MoVFeO7 (R-3)
functional: r2SCAN+U
maximum on-site magnetic moment: 4.04 Bohr magnetons
magnetization: 0.00 T
energy advantage of parallel spin alignment over the best alternative arrangement: -4 meV per magnetic atom
experimental value: MoVFeO7 (P-1): ordered moment = 4 μB (for Fe, at 4 K, by neutron diffraction)

Co2F7 (C222_1)
functional: r2SCAN+U
maximum on-site magnetic moment: 3.23 Bohr magnetons
magnetization: 0.00 T
energy advantage of parallel spin alignment over the best alternative arrangement: -102 meV per magnetic atom